Comparing methods with experiment: volume

### rock-salt ScS (Fm-3m)
| source | value | notes |
|---|---|---|
| WC | 17.13 Å³/atom | calculated |
| PBE | 17.75 Å³/atom | calculated |
| revTPSS | 17.58 Å³/atom | calculated |
| LDA | 16.55 Å³/atom | calculated |
| r2SCAN | 17.67 Å³/atom | calculated |
| HSE06 | 17.42 Å³/atom | calculated |
| HSEsol | 16.96 Å³/atom | calculated |
| PBEsol | 17.04 Å³/atom | calculated |
| experiment | 17.23 Å³/atom | diffraction |

### C5H6S4 (C2/c)
| source | value | notes |
|---|---|---|
| r2SCAN+rVV10 | 12.88 Å³/atom | calculated |
| experiment | 13.68 Å³/atom | 293 K, diffraction |

### Nd2O2Te (I4/mmm)
| source | value | notes |
|---|---|---|
| HSE06 | 21.23 Å³/atom | calculated |
| SevenNet-l3i5 (machine-learned potential) | 21.56 Å³/atom | calculated |
| PBE | 21.6 Å³/atom | calculated |
| r2SCAN+rVV10 | 21.05 Å³/atom | calculated |
| r2SCAN | 21.35 Å³/atom | calculated |
| PBEsol | 19.78 Å³/atom | calculated |
| experiment | 20.75 Å³/atom | diffraction |

### C2H6Br2SSe (P21/c)
| source | value | notes |
|---|---|---|
| r2SCAN+rVV10 | 14.81 Å³/atom | calculated |
| HSE06+D3(BJ) | 14.71 Å³/atom | calculated |
| rVV10 | 15.02 Å³/atom | calculated |
| r2SCAN+D3(BJ) | 14.98 Å³/atom | calculated |
| r2SCAN+D3(BJ)-ATM | 15.15 Å³/atom | calculated |
| experiment | 14.88 Å³/atom | 100 K, diffraction |